DFT results

* AgNiPd3Sn [R3m, #160]: GGA-PBEsol energy of formation -0.07 eV/atom
* YScAl2N4 [R3m]: GGA-PBEsol energy of formation -1.47 eV/atom
* YScAs [P4/nmm, #129]: MACE-MPA-0 (machine-learned potential) energy of formation -1.04 eV/atom
* Na2MgZrSe4 [P2/m, #10]: GGA-PBEsol energy of formation -1.28 eV/atom
* Cs2RuCl4Br2 [I4/mmm]: AM05 energy of formation -1.36 eV/atom
* TiCo [Cmcm, #63]: SevenNet-0 (machine-learned potential) energy of formation -0.43 eV/atom; vs expt.: TiCo (Pm-3m): formation enthalpy -82.6 kJ/mol, or -0.428 eV/atom (298 K, direct synthesis calorimetry)
* Hf2TiSe6 [P-31m], sheet, 1 layer: rVV10 energy of formation -1.10 eV/atom
* Fe3Co2Pt4 [C2/m, #12]: MACE-MPA-0 (machine-learned potential) energy of formation -0.15 eV/atom
* Ca2MgS3 [Immm, #71]: HSE energy of formation -2.02 eV/atom
* Ca6Pt2Au [P-31m, #162]: OFR2 (remark: doubtful: it includes the strain energy of another functional's geometry) energy of formation -0.61 eV/atom
* Pd4Ni4Sn3Ge [Cm]: r²SCAN energy of formation -0.32 eV/atom
* HfPd4Au4 [I4/mmm, #139]: PET-OMat-S (machine-learned potential) energy of formation -0.45 eV/atom